Simulation summary

When cubic NbZn2 [No. 227] (fixed ZrZn2 cell) is calculated with GGA-PBE, the density of states N(E) averaged over approximately EF ± 0.2 eV is 0.462 states/eV per atom.

When tetragonal TaNi2 [No. 139] (uniaxial strain ε = -1% along [110]) is calculated with EAM (force field) (remark: doubtful: it relaxed to a cell whose proportions differ from the given one's by over 8%), the cell volume per atom is 12.7 A^3/atom. In the lab, unstrained TaNi2 (I4/mmm) shows a volume of 13.23 Å³/atom (diffraction).

We ran PET-OMAD-S (machine-learned potential) on tetragonal Ga3As2Sb [No. 119] and found that its bulk modulus B is 57 GPa.

When AuIn2 [Fm-3m] (at 8 GPa) is calculated with WC, the cell volume per atom is 21.8 A^3/atom. When AuIn2 (Fm-3m) at ambient pressure is measured, the volume is 22.91 Å³/atom (diffraction).